Calculated properties

| Formula | Symmetry | Case | Method | Result | expt. |
|---|---|---|---|---|---|
| CoPbS2 | P4/nmm | - | PBEsol | formation enthalpy -0.38 eV atom⁻¹ | - |
| ZnCd3S2Te2 | P3m1 | - | Stillinger-Weber (force field) | Voigt–Reuss–Hill shear modulus 27.50 GPa; aggregate Young's modulus Y (VRH) 70.45 GPa; C11 87.97 GPa; C12 34.50 GPa; C13 34.54 GPa; C33 100.5 GPa | - |
| KCs5P2 | P-6m2 | - | SevenNet-0 (machine-learned potential) | average volume per atom 45.0 Å³/atom | - |
| GaZn2LiO4 | I-42m | - | HSE06 | theoretical smallest valence-to-conduction band gap at the same k-point 3.567 eV | - |
| SnSe | P63/mmc | - | MACE-MPA-0 (machine-learned potential) | average volume per atom 28.0 Å³/atom | SnSe (Fm-3m): volume = 27.27 Å³/atom (diffraction) |
| ZrFeMnGe2 | I-4m2 | at 1.5 GPa | r2SCAN | total magnetic moment per atom 1.00 μ_B/atom | - |
| InNi2Ce | Fm-3m | - | SevenNet-0 (machine-learned potential) | average volume per atom 17.8 Å³/atom | - |
| Pt2CoCr | P4/mmm | +4.5% biaxial strain in the (001) plane, other dimensions held | PBEsol+DMFT | maximum long-time d-shell magnetic moment in the paramagnetic phase 3.668 Bohr magnetons; highest instantaneous on-site magnetic moment of the d electrons 3.880 Bohr magnetons | - |